Simulation summary

When Ga$_{3}$Zn$_{2}$Ag$_{7}$ [P2/m] is calculated with r2SCAN, the atomic volume is 17 Å³/atom.
We ran r2SCAN+U shifted to the HSE06 gap on CrTa$_{3}$P$_{6}$O$_{24}$ [R3] and found that its refractive index for 589 nm light polarised normal to the c axis is 1.75 and its n$_{c}$(589 nm) is 1.74.
We ran r2SCAN on B20 NiSi [P213] and found that its modulus of rigidity is 45.8 GPa, its Young's modulus is 128 GPa, its Poisson ratio is 0.40, its theoretical density is 6.48 g/cm^3, its bulk modulus (K) is 203 GPa and its universal anisotropy is 1.5. Experiment gives it a bulk modulus of 161 GPa (powder, diamond anvil cell XRD at room temperature). Experiment gives NiSi (B31 (MnP type), Pnma) a density of 5.86 g/cm³. Experiment gives NiSi (Pnma) a Young's modulus of 132 GPa (average for polycrystalline thin film).
We ran r2SCAN on SnAu$_{5}$Ag$_{6}$ [Immm] and found that its plasma energy is 6.80 eV, its Fermi velocity v$_{F}$ (rms) is 10.9 ×10⁵ m/s, its ρλ is 12.0 ×10⁻¹⁶ Ω m², its minimum plasma energy ħω_p is 5.96 eV, its Drude plasma energy (maximum over directions) is 7.48 eV and its ρλ along the most favorable axis is 10.1 ×10⁻¹⁶ Ω m².
We ran r2SCAN on SnNbRh$_{2}$ [I4/mmm] and found that its unscreened Drude plasma energy is 3.70 eV, its lowest of the three principal unscreened plasma energies is 3.46 eV, its energy of the lowest plasmon mode is 13.96 eV, its total solar absorptance of an opaque surface is 47 %, its daylight transmission at 10 nm thickness is 19 % and its width of the hyperbolic frequency range is 0.00 eV.
When Rb2CuCdF6 [Cmmm] is calculated with r2SCAN+U, the rubidium 4p occupation number per atom is 6.0, the VBM-referenced center of mass of the occupied Rb 4p partial DOS is -8.65 eV, the copper 3d occupation number per atom is 9.1, the VBM-referenced center of mass of the occupied Cu 3d partial DOS is -3.32 eV, the cadmium 4d occupation number per atom is 9.9 and the VBM-referenced center of mass of the occupied Cd 4d partial DOS is -6.40 eV.
We ran r2SCAN on AlIrCoTi [F-43m] and found that its relative change in magnetic moment per unit volumetric strain, (dM/M)/(dV/V) is 1.19 and its bulk modulus (K) is 209 GPa.
We ran r2SCAN on RuRhBaO$_{6}$ [P312] and found that its AFM ordering temperature (T$_{N}$) is 282 K, its magnetic transition temperature (MFA) is 546 K, its Weiss constant θ is -400 K, its magnon bandwidth is 343 meV, its speed of the fastest magnons is 19 km/s and its min. magnon speed is 3.1 km/s.